[vdW-DF-C09] NiCa₂C₂(010) (P3̄m1), 8.9 Å slab: D(E) averaged from about 0.2 eV below to about 0.2 eV above E_F = 0.491 states/eV per atom
[MACE-MPA-0 (machine-learned potential)] ZrLaBa₂O₆ (C2/m), neutral oxygen monovacancy (V_O) (3-fold site), 30-atom supercell, elemental reference states: E_f = -0.64 eV
[HSE06] Ga₂In₂PAs₃ (Pm), neutral interstitial fluorine (Fᵢ), 32-atom supercell, elemental reference states (remark: doubtful: it includes the strain energy of another functional's geometry): E_f = -1.56 eV
[GGA-PBEsol] HfSb₂(101) (I4/mcm), 9.0 Å slab: D(E) averaged from about 0.2 eV below to about 0.2 eV above E_F = 0.390 states/eV per atom
[LDA] AlB₂N₂P(100) (I4̄m2), 8.9 Å slab: ionization energy = 4.66 eV
[EAM (force field)] bcc Ta: mean atomic volume = 18.0 A^3/atom [expt.: volume = 18.01 Å³/atom (diffraction)]
[BEEF-vdW] HfCu₂SSe₂(001) (C2/m), 19.9 Å slab: CBM depth below vacuum = 4.08 eV
[HSE12] LiCrGe2O6 (C2/c): net magnetic moment μ = 0.30 μB per atom
[r²SCAN+D3(BJ)] BaSr2Hf3O9 (P4/mmm): calculated largest E_g near the Fermi energy = 4.295 eV, calculated HOMO-LUMO energy gap ΔE_HL = 4.295 eV
[SevenNet-0 (machine-learned potential)] Zr5NiZn4 (P4/mmm): mean atomic volume = 18.2 A^3/atom
[mBEEF] Hf₄O₂N₃ (Cm): D(E) averaged from about 0.4 eV below to about 0.4 eV above E_F = 0.213 states/eV per atom
[HISS] SnPdAuAg(110) (F4̄3m), 4.6 Å slab (remark: doubtful): workfunction = 4.44 eV
[GGA-PBEsol] Pb₂Pt₅Hf (I4/mmm): mean atomic volume = 18.0 A^3/atom
[mBEEF] SnPd₂Y(110) (Fm3̄m), 7.1 Å slab: D(E) averaged from about 0.2 eV below to about 0.2 eV above E_F = 0.379 states/eV per atom
[GGA-PBEsol] In₃Lu₃Te₅Se (Cm) (remark: doubtful: it relaxed to a cell whose proportions differ from the given one's by over 8%): ΔH_mix relative to LuInSe₂ (R3m) and LuInTe₂ (R3m) = 1.436 meV per atom
[r²SCAN] Sc4SbTe4 (C2/m): mean atomic volume = 28.0 A^3/atom
[r²SCAN] AlZn₇Ca₂ (P4̄m2), neutral calcium monovacancy (V_Ca), supercell of 30 atoms: D(E) averaged from about 0.4 eV below to about 0.4 eV above E_F = 0.470 states/eV per atom
[LDA] Ge2Si2C (Imm2), (100) surface, 7.1 Å film (remark: doubtful: the cells may differ in a second way, such as a distortion that only some of them made, so their differences needn't come from the stated change): D(E) averaged from about 0.2 eV below to about 0.2 eV above E_F = 0.242 states/eV per atom
[BEEF-vdW] RuNbP(001) (Pnma), 10.7 Å slab: D(E) averaged from about 0.2 eV below to about 0.2 eV above E_F = 0.652 states/eV per atom
[r²SCAN+SOC] WP₄(001) (C2/c), 5.4 Å slab: D(E) averaged from about 0.2 eV below to about 0.2 eV above E_F = 0.557 states/eV per atom
[OFR2] ErNaO₂ (R3̄m): maximum local spin moment = 2.820 μB
[OFR2] TaNbMoRh (F-43m), neutral Rh-on-Nb antisite, 32-atom cell: D(E) averaged from about 0.4 eV below to about 0.4 eV above E_F = 0.819 states/eV per atom
[r²SCAN] Ta₂TiGe₆, (001)-oriented film, ~14 Å thick ({0001} of the parent hexagonal lattice): calculated energy band gap = 0.00 eV
[GGA-PBEsol] Sc5Ti3N8 (R-3m), In substituting for Sc (site 1 of 3), 10% In: D(E) averaged from about 0.4 eV below to about 0.4 eV above E_F = 0.257 states/eV per atom